DFT results

CaC2-type BaO$_{2}$, +1.5% shear strain between [110] and [001]; r2SCAN (remark: doubtful); minimum first-shell coordination distance d$_{min}$ of Ba: 2.684 angstrom
vacancy-ordered double perovskite Cl$_{6}$Cs$_{2}$Pt; PBEsol; lowest zone-center optical phonon frequency (negative if imaginary): 50.05 cm^-1; Tr(κ$_{L}$)/3 at 300 K: 0.510 W/mK; average lattice thermal conductivity of the isotopically pure crystal at 300 K: 0.507 W/mK
AgAuMg$_{2}$ (P4/mmm); PBE; volume: 18.2 Å³/atom
WC-type NNb (P$\bar{6}$m2), +1% uniaxial strain along [11-20]; CHGNet 0.3.0 (machine-learned potential); volume: 11.1 Å³/atom [experimental value: unstrained NNb (P-6m2): volume = 10.44 Å³/atom (diffraction)]
Ga$_{2}$La (P6/mmm); r2SCAN; D$_{calc}$: 6.441 g/cm^3; mean nearest-neighbour (NN) spacing: 2.768 angstrom; lattice parameter a: 4.294 angstrom; unit cell dimension c: 4.494 angstrom; ⟨d⟩ from the Ga site to its 3 NNs: 2.479 angstrom [experimental value: a = 4.32, c = 4.427 Å (C32)]
As$_{2}$K$_{4}$Zn (R$\bar{3}$m), -1% biaxial strain in the (0001) plane; PET-MAD-S 1.6 (machine-learned potential); volume: 35.6 Å³/atom [experimental value: unstrained As2K4Zn (R-3m): volume = 36.67 Å³/atom (293 K, diffraction)]
rock-salt LaTe, at 1.5 GPa; PBEsol (remark: doubtful); electron-phonon coupling constant λ: 0.422
cubic AlP, +1.6% uniaxial strain along [001]; r2SCAN+D4; electron effective mass m*: 0.32 m0
CaGe$_{2}$ (P$\bar{3}$m1); PBEsol; theoretical band-gap energy: 0.00 eV
breithauptite (NiSb) (P63/mmc), +3% uniaxial strain along [0001]; PBEsol; mean transverse strain ε$_{trans}$: -0.865 %
ordered CdSe$_{0.5}$Te$_{0.5}$ (P$\bar{4}$m2); GW (G0W0@PBEsol); theoretical smallest valence-to-conduction band gap at the same k-point: 1.026 eV
N$_{4}$NbTi$_{3}$ (P4/mmm); PET-OMat-S (machine-learned potential); lowest zone-center optical phonon frequency (negative if imaginary): 122.5 cm^-1